DFT results

Compound, Symmetry, System, Theory, Calculated E_gap [eV], lab value
TiVSi2, Pmm2, +1.2% biaxial strain in the (010) plane, r2SCAN meta-GGA, 0.00, -
InHgAsS3, Cc, +0.75% biaxial strain in the (001) plane, HSE06@PBE, 1.49, -
rhombohedral ordered Sn₂.₅Ge₀.₅C₂, R3m, at 20 GPa, rev-vdW-DF2, 0.00, -
tetragonal ordered Ti₀.₅Hf₀.₅C, P4/mmm, -, DFT-LDA, 0.00, -
monoclinic Ga₂Te₃, Cc, -, vdW-DF-cx, 0.54, "Ga2Te3 (sphalerite, F-43m): band gap = 1.35 eV (298 K)"
monoclinic ordered In₀.₈₇₅Ga₀.₁₂₅As, Pm, "(001)-plane biaxial strain: -2.25%, cell clamped out of plane", DFT-LDA, 0.00, -
tetragonal GaPdYO₄, I4mm, -, RPBE, 0.00, -
hexagonal HfSiC₂, P6₃mc, -, AM05, 0.97, -
BaPbHf2O6, Pmm2, -, GW (G0W0@PBE), 4.36, -
Li2TaSbO6, R-3, -, HSE06@PBE, 4.67, -
GeSSe, -, free-standing 2D crystal, HSE06 hybrid DFT, 0.78, -
trigonal V₂TaCN₂, P3m1, cell parameters taken from TaNb₂CN₂, GGA-PBE, 0.00, -
SnHfSeS₃, -, "free-standing 2D crystal, uniaxial strain of -0.8% in the sheet plane, transverse to the shortest primitive vector", HSE06 hybrid DFT, 0.97, -
ScAlN2, P-6m2, +4.5% shear strain between [1-100] and [0001], GW (G0W0@PBE), 2.67, -
monoclinic NiPd₂PtSi₄, Pm, +3% [010] uniaxial strain, AM05, 0.00, -
trigonal ordered Sn₀.₂₅Si₀.₇₅C, P3m1, biaxially strained by +1% in the (0001) plane, HSE06@PBE, 2.02, -
Sb3Ga2P3As2, R3m, -, r2SCAN meta-GGA, 0.00, -
rhombohedral Al₂Ru₄NbTi, R-3m, -, GGA-PBEsol, 0.00, -
wurtzite MgS, -, -, PBE0, 5.13, -
tetragonal TaLaO₄, P-4m2, cell parameters taken from YTaO₄, HSE06 hybrid DFT, 3.20, -
B1 SrTe, -, -, GGA-PBE, 1.65, smallest direct gap = 3.6 eV (optical spectroscopy)
orthorhombic CuScSTe, Pmm2, -1% [001] uniaxial strain, rSCAN, 0.00, -
Al2CS, R3m, -2.4% biaxial strain in the (0001) plane, HSE06@PBE, 1.62, -
rhombohedral ZrZnH₆, R-3m, -, revPBE, 0.00, -
rhombohedral NiBrI, R3m, biaxially strained by +1.5% in the (0001) plane, rev-vdW-DF2, 0.29, -
α-K₂CO₃, -, -, HSE06@PBE, 5.31, -
tetragonal Al₂SbBi, P4mm, -, r²SCAN+D3(BJ), 0.00, -
trigonal Nb₂C, P-3m1, biaxially strained by -0.5% in the (0001) plane, GGA-PBEsol, 0.00, "unstrained NbC0.5 (alloy, orthorhombic): band gap = 0 eV (a metal, no gap)"
orthorhombic AlIn₂NAs₂, Imm2, -, RPBE, 0.00, -
orthorhombic AlInPSb, Pmm2, -, GGA-PBE, 0.22, -
monoclinic TiZr₂HfSi₈, Cm, -, GGA-PBE, 0.00, -
ordered WTe₀.₅Se₁.₅, -, free-standing 2D crystal, HSE06 hybrid DFT, 1.92, -